{"formula": "AlGeTe", "sg": "R-3m, rhombohedral", "xc": "r²SCAN+D4", "compression modulus [GPa]": 30}
{"formula": "Nd₄SbTe₃", "sg": "Cmmm, orthorhombic", "xc": "r²SCAN+rVV10", "volumetric mass density [g/cc]": 7.04, "energy relative to competing phases [meV/atom]": -1, "electronic DOS g(EF) [per eV per atom]": 0.50}
{"formula": "ZnCd₃O₄", "sg": "Pmn2₁, orthorhombic", "xc": "Boltzmann equation in r²SCAN", "off-diagonal share of the lattice thermal conductivity at 300 K from r2SCAN Boltzmann transport [%]": 3.41, "ratio of maximum to minimum directional lattice thermal conductivity at 300 K from the Boltzmann transport equation with the r2SCAN functional": 1.44, "lowest directional κL at 300 K (r2SCAN, phonon BTE) [W m⁻¹ K⁻¹]": 5.62, "r2SCAN BTE mode-averaged phonon linewidth normalized by frequency at 300 K [%]": 1.29, "κl,avg (300 K, phonon BTE, r2SCAN) [W m⁻¹ K⁻¹]": 6.72, "isotropically averaged lattice contribution to the thermal conductivity for a crystallite size of 50 nm at 300 K (DFT, r2SCAN) [W m⁻¹ K⁻¹]": 4}
{"formula": "ZnBa₂O₃", "sg": "C2/c, monoclinic", "xc": "r2SCAN", "κph,a (300 K, r2SCAN BTE) [W m⁻¹ K⁻¹]": 1.82, "b-axis lattice thermal conductivity at 300 K from the Boltzmann transport equation with r2SCAN [W m⁻¹ K⁻¹]": 1.85, "lattice contribution to the c-axis thermal conductivity at 300 K from Boltzmann transport theory at the r2SCAN level [W m⁻¹ K⁻¹]": 2.17, "phonon mean-free-path at a normalised accumulated thermal conductivity of 0.5 at 300 K (Peierls–Boltzmann equation, r²SCAN) [nm]": 31.2, "κL (avg., isotopically pure, 300 K, r2SCAN-BTE) [W m⁻¹ K⁻¹]": 1.95, "four-phonon scattering rate of heat-carrying phonons normalized to their total rate at 300 K (Boltzmann equation, r2SCAN functional) [%]": 8.4}
{"formula": "Th3In", "sg": "Pm-3m", "xc": "r2SCAN", "spectral bandwidth of optical hyperbolicity [eV]": 0.00, "chroma √(a*² + b*²)": 0.0, "CIELAB lightness": 88, "CIELAB red–green component": 0.00, "CIE b*": 0.0, "lowest of the three principal plasma energies [eV]": 4.31}
{"formula": "Hf2Se", "sg": "P-3m1", "xc": "r2SCAN", "elastic shear modulus [GPa]": 44, "tensile modulus [GPa]": 118}
{"formula": "CrP₂Se₆", "sg": "R3, rhombohedral", "xc": "r²SCAN, with independent particles", "film k at 365 nm": 1.26, "film refractive index at 365 nm": 3.10}
{"formula": "SnPb₃Zr₅", "sg": "P6₃/mcm, hexagonal", "xc": "r2SCAN", "formation enthalpy [eV per atom]": -0.46}
{"formula": "Ca6HfO8", "sg": "Fm-3m", "xc": "an optimally tuned hybrid (PBE-based, with a spin-orbit correction)", "min. direct gap minus Eg (optimally tuned hybrid DFT) [eV]": 0.00}
{"formula": "zinc-blende GaAs", "sg": "F-43m, cubic", "measured": "thermal conductivity 0.46 W/(cm K) (high resistivity), thermal conductivity 0.46 W/(cm K), or 46 W/(m K) (300 K)", "xc": "r2SCAN", "κph,a (300 K, r2SCAN BTE) [W m⁻¹ K⁻¹]": 44.24, "b-axis lattice thermal conductivity at 300 K from the Boltzmann transport equation with r2SCAN [W m⁻¹ K⁻¹]": 44.24, "lattice contribution to the c-axis thermal conductivity at 300 K from Boltzmann transport theory at the r2SCAN level [W m⁻¹ K⁻¹]": 44.24, "phonon mean-free-path at a normalised accumulated thermal conductivity of 0.5 at 300 K (Peierls–Boltzmann equation, r²SCAN) [nm]": 181.9, "κL (avg., isotopically pure, 300 K, r2SCAN-BTE) [W m⁻¹ K⁻¹]": 45.28, "four-phonon scattering rate of heat-carrying phonons normalized to their total rate at 300 K (Boltzmann equation, r2SCAN functional) [%]": 10.3}
{"formula": "Ti₂MgO₅", "sg": "C2/c, monoclinic", "xc": "r²SCAN+U", "Γ_4ph/Γ_total of heat-carrying phonons at 300 K (r2SCAN+U, BTE) [%]": 5.3}
{"formula": "LaBiAl2O6", "sg": "Imm2", "xc": "r2SCAN", "compression modulus [GPa]": 166}
{"formula": "Zn3In2Se6", "sg": "R3", "xc": "strained cells' levels (r²SCAN, without spin-orbit coupling)", "deformation potential E_def of the valence band [eV]": 1.7}
{"formula": "enargite-type Cu₃PS₄", "xc": "r²SCAN+rVV10", "volumetric mass density [g/cc]": 4.29, "energy relative to competing phases [meV/atom]": -69, "cohesive energy [eV per atom]": 3.90}
{"formula": "SnKP", "sg": "P6₃mc, hexagonal", "xc": "HSE06", "computed bandgap [eV]": 1.46}
{"formula": "Sc₃Cu₃Te₈", "sg": "R-3m, rhombohedral", "case": "(01-18) surface plane", "xc": "r2SCAN", "surface energy σ [J/m2]": 0.30}
{"formula": "Ba5Cd2Sb4O2", "sg": "C2/m", "xc": "Meep, on r²SCAN+rVV10 with the gap of HSE06", "WGP extinction ratio at 248 nm [dB]": 26.1, "transmission of the wire grid at 248 nm [%]": 46}
{"formula": "NbTaC₂", "sg": "R-3m, rhombohedral", "xc": "r2SCAN", "volumetric mass density [g/cc]": 11.06, "energy relative to competing phases [meV/atom]": 18, "cohesive energy [eV per atom]": 8.05, "electronic DOS g(EF) [per eV per atom]": 0.33}
{"formula": "skutterudite Ir₂Sn₃Te₃", "xc": "r²SCAN+rVV10", "formation enthalpy [eV per atom]": -0.45}
{"formula": "LiNbO3-type SnZnO₃", "case": "temperature: 300, mass of: Zn, mass: 24.3", "xc": "Boltzmann equation in r²SCAN, with Zn's mass set to 24.3", "relative coherence contribution to the lattice thermal conductivity at 300 K (BTE, r2SCAN, one element's mass changed) [%]": 4.00, "Γ_4ph/Γ_total of heat-carrying phonons at 300 K (r2SCAN, BTE, mass of one element changed) [%]": 11.0, "phonon mean free path at 50% cumulative lattice thermal conductivity at 300 K (BTE, r2SCAN, one element's mass changed) [nm]": 55.8, "lattice thermal conductivity along the a axis at 300 K from the Boltzmann transport equation in r2SCAN with the atomic mass of one element changed [W m⁻¹ K⁻¹]": 9.22, "phonon thermal conductivity along the b axis at T = 300 K from r²SCAN Boltzmann transport calculations with the mass of one atomic species modified [W m⁻¹ K⁻¹]": 9.22, "r²SCAN Boltzmann transport lattice thermal conductivity κ_lat along c at 300 K with an artificial mass for one element [W m⁻¹ K⁻¹]": 10.41}
{"formula": "Bi₂SiSe₄", "sg": "R3m, rhombohedral", "case": "(10-17) surface plane", "xc": "r²SCAN+rVV10", "remark": "may be polar", "surface energy σ [J/m2]": 0.38}
{"formula": "Ta2Se", "sg": "P4/nmm", "measured": "electron–phonon coupling constant 0.61 (layered tetragonal, tP6, ceramic, by McMillan's formula, heat capacity with McMillan equation)", "xc": "linear response in PBEsol", "dimensionless e-ph coupling constant": 0.89}
{"formula": "LiNbO3-type ScFeO₃", "xc": "r²SCAN+U, for one domain at 0 K", "absolute c-axis piezoelectric strain coefficient d33 [pC/N]": 5.2}
{"formula": "Co₅Ti₃", "sg": "Cmmm, orthorhombic", "xc": "Meep, on r²SCAN", "contrast of the reticle's dense line/space pattern [%]": 92.4, "mask ΔBF between two pitches [nm]": 14.8}